At the DFT (PBEsol) level, SrCrS2 in P4/nmm (on the lattice of BaCrS2) shows a density of states within about 0.2 eV of the Fermi level of 0.150 states/eV per atom, a spin polarisation near the Fermi level of 49.46 %, a largest spin moment on one atom of 3.384 μB, a magnetocrystalline anisotropy (positive for an easy axis) of 0.039 meV/atom, a magnetocrystalline anisotropy per volume (positive for an easy axis) of 0.272 MJ/m³ and an orbital moment of the most magnetic element of -0.021 μB.
At the r2SCAN meta-GGA level, Ni9Al2Si in P4/mmm (at 6 GPa) shows a lattice constant a of 3.474 Å, a lattice constant c of 10.41 Å, a density of 8.064 g/cm³, a mean distance to the nearest neighbour of 2.435 Å, a shortest distance from Al to its first shell of neighbours of 2.456 Å and a longest distance from Al to its first shell of neighbours of 2.489 Å.
At the LAK level, Mg4IrCu3 in P4/mmm (remark: doubtful: it includes the strain energy of another functional's geometry) shows an energy of formation of -0.2 eV per atom.
Experiment gives unstrained CdSiO3 (P21/c) a volume of 12.62 Å³/atom (293 K, diffraction). At the r2SCAN meta-GGA level, cadmium metasilicate in #14 (uniaxial strain ε = -1% along [010]) shows a volume of 13 Å³ per atom.
At the DFT (PBEsol) level, Pt2Ni9Ge in #139 (I4/mmm configuration, 67% heteroatomic pairs) shows an energy of formation of -0.1 eV per atom.
At the DFT (PBEsol) level, HfZrNi2Si4 in #99 (at 4 gigapascals) shows a calculated band gap of 0.0 eV.
At the OFR2 level, CaPb2S3 in P-3m1 shows a mean electron mass of 0.25 electron masses.
At the optB88-vdW level, Pt4Ni5 in #139 shows a density of states within about 0.2 eV of the Fermi level of 1.649 states/eV per atom, a spin polarisation near the Fermi level of -51.97 % and a largest spin moment on one atom of 0.710 μB.
According to evGW0@r2SCAN, SnI3 in #148 has a calculated smallest direct gap of 3.989 eV.
According to optB88-vdW, NiAuCuIn in P4222 (remark: doubtful: it includes the strain energy of another functional's geometry) has an energy of formation of 0.0 eV per atom.
At the r2SCAN meta-GGA level, VTi2Si3C6 in #156 (at 6 gigapascals) shows a lattice constant a of 3.136 Å, a lattice constant c of 15.69 Å, a density of 3.765 g/cm³, a mean distance to the nearest neighbour of 1.904 Å, a shortest distance from Si to its first shell of neighbours of 1.867 Å and a longest distance from Si to its first shell of neighbours of 1.903 Å.
According to DFT-LDA, Be2Br3I in #8 (in the Be2Cl3I lattice) has a calculated smallest direct gap of 4.862 eV.
According to DFT (PBEsol), Pb5CdS3Te3 in #156 has a volume of 28 Å³ per atom.
In the lab, unstrained KNbO3 (Amm2) shows a refractive index of 2.33 (at 633 nm). At the HSE06+BSE level, rhombohedral KNbO3 in R3m (+2.25% shear strain between [11-20] and [1-100]) shows a binding energy of the lowest direct exciton of 0.696 eV, an energy of the lowest bright exciton of 4.061 eV and a refractive index at 589 nm with excitons of 2.328.
According to r2SCAN meta-GGA, Ag4Zn2TiGeSe8 in #5 has a mean electron mass of 0.22 electron masses.
At the HSE12s+SOC level, Ta2MoSe4Te2 in #156 (under biaxial strain of +1.5% in the (0001) plane) shows a calculated band gap of 0.0 eV.